rock-salt TiN [Fm-3m], +0.8% uniaxial strain along [001]; DFT-PBE; volume 10 Å³ per atom [expt.: unstrained TiN (Fm-3m): volume 9.49 Å³/atom (diffraction)]
Ni4Bi3Sb [P-3m1, no. 164], P-3m1 site ordering, fraction of unlike pairs = 25%; MACE-MPA-0 (machine-learned potential); configurational energy (P-6m2 ordering taken as zero) 2.760 meV per atom
ScBa2TaO6 [Amm2, no. 38], same cell size and shape as ScPb2TaO6; DFT-r2SCAN (remark: doubtful); hole effective mass (harmonic mean over directions) 1.707 m₀
GeSc2Se2Te2 [I-4m2, no. 119]; DFT-r2SCAN; volume 26 Å³ per atom
Na2PrTe2F [Cmmm, no. 65]; HSE03; max. atomic spin moment m_s 1.919 Bohr magnetons
PtBrCl [Cc, no. 9], (010) biaxial strain, ε = +0.5%; HSE06@PBE; calculated band gap 2.0 eV
InScO3 [P63/mmc]; r²SCAN+rVV10; m_e* 0.31 m₀
Sr3Hf2SnO9 [P-3m1, no. 164], (0001) biaxial strain, ε = +1.6%; HSE06@PBE; calculated E_g (direct) 6.096 eV